Formula  Space group  System  Method  Remark  Result  lab value
LaIrO3  Pnma  neutral O vacancy, O-rich  r2SCAN meta-GGA  -  defect formation energy 3.67 eV  -
hexagonal Y2ZnSe4 (yttrium zinc selenide)  P63mc  -  r2SCAN+rVV10  -  calculated direct band gap 1.31 eV  -
rhombohedral SrAgTiTaO6  R3  -  HSE06 hybrid DFT  -  calculated band gap E_g 3.33 eV  -
monoclinic K2InCr2VS8  C2/m  -  r2SCAN meta-GGA  -  bulk elastic modulus 39 GPa  -
trigonal Li2Zn11Ni9Al2O24  P-3m1  -  r2SCAN+U  -  net spin moment 0.00 Bohr magnetons per atom  -
L12 MnNi3  Pm-3m  -  r2SCAN meta-GGA  -  maximum local moment m_max 3.54 Bohr magnetons; spontaneous magnetization 1.45 T; abs((N_↑ − N_↓)/(N_↑ + N_↓)) at E_F 30 %; energy gain of the FM state over the most stable alternative spin configuration 92 meV per magnetic atom  ordered moment 3.18 μB (for Mn, ordered alloy, average Mn moment), saturation magnetisation 1.09 T (0 K, atomically ordered, absolute saturation)
orthorhombic MoGeSi(100) surface  Pnma  -  r2SCAN meta-GGA  -  surface energy 2.19 J m⁻²  -
Cs6Pd3C4  R-3  -  r2SCAN meta-GGA  -  mean atomic volume 29.4 Å^3/atom  -
hexagonal Gd2V2O2Se3  P63/mmc  -  r2SCAN meta-GGA  -  formation energy per atom -2.32 eV atom⁻¹  -
monoclinic YCu2ScTe2Se2  P21/m  -  HSE06 hybrid DFT  -  calculated band gap E_g 1.07 eV  -
BaPd2Si2  P4/mmm  (101) surface  r2SCAN meta-GGA  -  electron work function 3.53 eV  -
hexagonal IrPt3Si2 (iridium platinum silicide)  P-62m  (10-12) face  r2SCAN meta-GGA  perhaps lowered by a distortion  surface energy 1.63 J m⁻²  -
Na3BiO3  I-43m  -  r2SCAN meta-GGA  -  theoretical density 4.89 g/cm^3; energy relative to competing phases -78 meV atom⁻¹; cohesive energy (E_coh) 3.57 eV atom⁻¹  -
tetragonal Ti-Rh-Zn compound TiRh3Zn2  P4/nmm  -  r2SCAN meta-GGA  -  bulk elastic modulus 207 GPa  -
alpha-PbO2-type germanium dioxide  Pbcn  -  r2SCAN meta-GGA  -  electronic contribution to the dielectric constant from r2SCAN 4.11  GeO2 (P42/mnm): electronic permittivity 4.4 (along c)
cubic cerium trialuminide (CeAl3)  Pm-3m  -  r2SCAN meta-GGA  -  net spin moment 0.00 Bohr magnetons per atom  -
orthorhombic LaRhGe2 (lanthanum rhodium germanide)  Cmcm  -  r2SCAN meta-GGA  -  mean atomic volume 20.7 Å^3/atom  -
HfTe  P-6m2  -  r2SCAN meta-GGA  -  theoretical density 10.84 g/cm^3; energy relative to competing phases 42 meV atom⁻¹; cohesive energy (E_coh) 5.08 eV atom⁻¹; total density of states (TDOS) at E_F 0.09 per eV per atom  -
trigonal Ti3Au2B4 (titanium gold boride)  P-3m1  -  r2SCAN, from the Fermi surface  -  average plasma frequency ω_p 2.80 eV  -
monoclinic Ti17Ta3PtAu11C16(001) surface  Cm  -  the study of adsorption in BEEF-vdW (on RPBE's structures)  -  BEEF-vdW ensemble spread in ΔE_ads(OH) 0.19 eV  -
orthorhombic ZrGa2Si (zirconium gallium silicide)  Cmcm  (021) face  r2SCAN meta-GGA  -  electron work function 4.27 eV  -
monoclinic LaAlS3 (lanthanum aluminum sulfide)  C2/c  -  r2SCAN+rVV10  -  calculated band gap E_g 2.91 eV  -
hexagonal La3ZnAlSeS6  P63  -  r2SCAN+rVV10  -  theoretical density 4.61 g/cm^3; energy relative to competing phases 86 meV atom⁻¹; cohesive energy (E_coh) 5.20 eV atom⁻¹  -
orthorhombic Cu2Sc2O5 (copper scandium oxide)  Pna21  -  r2SCAN+U+rVV10  -  formation energy per atom -2.53 eV atom⁻¹  -